Simulation summary

compound	space group	system	method	remark	result	observed
ordered ZrSe₁.₅Te₀.₅	No. 187	-	DFT (LDA)	-	DOS within ~0.4 eV of EF 0.519 states/eV per atom	-
BaLuP₂O₈	No. 164	(0001) plane strained biaxially by +2%	HSE03+SOC	-	DOS within ~0.4 eV of EF 0.685 states/eV per atom; E_strained − E_unstrained 5.462 meV atom⁻¹; average in-plane stress (tensile positive) 2.774 GPa	-
BaTa₇O₉ (barium tantalum oxide)	No. 123	-	DFT (PBEsol)	-	DOS within ~0.4 eV of EF 0.219 states/eV per atom; Voigt–Reuss–Hill shear modulus 145.9 GPa; aggregate Young's modulus Y (VRH) 363.0 GPa; C11 540.3 GPa; C12 101.9 GPa; C13 112.5 GPa	-
W₂VSnS₈ (tungsten vanadium tin sulfide)	No. 44	(010) plane strained biaxially by -0.75%	HSE06+D3(BJ)	doubtful: the cells may be in different spin or electronic states, so their differences needn't come from the stated change	DOS within ~0.4 eV of EF 0.149 states/eV per atom; spin polarization P close to the Fermi level 34.12 %; maximum local spin moment 1.352 Bohr magnetons	-
triiron boride	No. 62	-	DFT (r2SCAN)	-	DOS within ~0.4 eV of EF 0.551 states/eV per atom; spin polarization P close to the Fermi level -45.47 %; maximum local spin moment 2.572 Bohr magnetons	-
Zr2CrWTa4C8	P-1	+1.5% biaxial strain in the (001) plane	DFT (r2SCAN)	-	DOS within ~0.4 eV of EF 0.308 states/eV per atom; spin polarization P close to the Fermi level -0.29 %; maximum local spin moment 2.446 Bohr magnetons; E_strained − E_unstrained 9.697 meV atom⁻¹; average in-plane stress (tensile positive) 8.973 GPa	-
ScCoBC	Pm	Pm order with 100% unlike pairs	hybrid DFT (HSE06)	-	DOS within ~0.4 eV of EF 0.376 states/eV per atom	-
Ti₃MoCo₂Si₂Ge	No. 38	-	DFT (PBEsol)	-	DOS within ~0.4 eV of EF 0.599 states/eV per atom; ΔE relative to the Pm configuration 46.89 meV atom⁻¹	-
Ba₃Cu₆SiGe₂	No. 12	C2/m ordering, 56% unlike pairs	DFT (r2SCAN)	-	DOS within ~0.4 eV of EF 0.404 states/eV per atom; energy measured from that of the C2/m ordering with an unlike-pair fraction of 67% -0.029 meV atom⁻¹	-
high-temperature trivanadium pentoxide	-	under an applied pressure of 2.5 GPa	GAM	-	DOS within ~0.4 eV of EF 0.619 states/eV per atom; spin polarization P close to the Fermi level 99.79 %; maximum local spin moment 1.819 Bohr magnetons	V3O5 (P2/c) at ambient pressure: ordered moment 1.05 μB (for V, 1.5 K, neutron powder diffraction)
Pb₆GeSi₅	No. 156	using the Sn₆GeSi₅ cell parameters	DFT (LDA)	-	DOS within ~0.4 eV of EF 0.245 states/eV per atom	-
Mn₃AuN (manganese gold nitride)	No. 115	-	PBEsol+SOC	doubtful: the average over energy may be far from the value at the Fermi level itself, and can even change the other way	DOS within ~0.4 eV of EF 0.908 states/eV per atom	-